DFT (LDA) predicts that a (110) thin film of AlAs (~12 Å thick, outermost As replaced by Sb) has an E_vac − E_CBM of 4.30 eV.
DFT-r2SCAN gives a (010) slab of orthorhombic B5N2P3 (Imm2, No. 44) (14.8 Å thick film) an E_vac − E_CBM of 5.19 eV.
DFT-HSE06 gives an ultrathin sheet of orthorhombic GeS (1L) an E_vac − E_CBM of 3.04 eV. Experiment gives GeS (Pnma) an electron affinity of 4.11 eV (photoemission ionisation energy minus band gap).
rSCAN gives an ultrathin sheet of rhombohedral MoSTe (R3m, No. 160) (1L) (remark: doubtful) an E_vac − E_CBM of 5.04 eV.
DFT-PBE predicts that a (010) slab of monoclinic ordered Hf0.5Zr0.5O2 (Pc, No. 7) (5.2 Å thick film) has an E_vac − E_CBM of 3.34 eV.
DFT-PBEsol gives a (110) slab of rock-salt NaCl (7.9 Å thick film) an E_vac − E_CBM of 1.94 eV. Measurements on NaCl (rock salt, Fm-3m) find an electron affinity of 0.5 eV (single crystal, from lowering of Na work function at Na colloids in NaCl, photoconductivity versus photoemission threshold).
r2SCAN+D3(BJ) gives an ultrathin sheet of α-MgCl2 (1L) an E_vac − E_CBM of 1.53 eV.
DFT-PBE predicts that an ultrathin sheet of Sc2Te3 has an E_vac − E_CBM of 4.79 eV.